Relaxed structures from a DFT study of BP (F-43m) with Te on 6.25% of the P sites (2.7×10²¹ cm⁻³); periodic array of neutral dopants, at the undoped r2SCAN lattice

They can include metastable forms, forms that only their symmetry keeps from distorting, and reference structures, such as a clean host or a free molecule. Many lattices were held, and may come from another functional.

A doped cell (B16P15Te), relaxed in r2SCAN on the undoped crystal's lattice:
{"group": "I-43m", "cell": {"a": 9.072}, "sites": [["B", "8c", 0.1386, 0.1386, 0.8614], ["B", "24g", 0.1231, 0.1231, 0.375], ["P", "6b", 0, 0, 0.5], ["P", "24g", 0.0004, 0.2534, 0.7466], ["Te", "2a", 0, 0, 0]]}
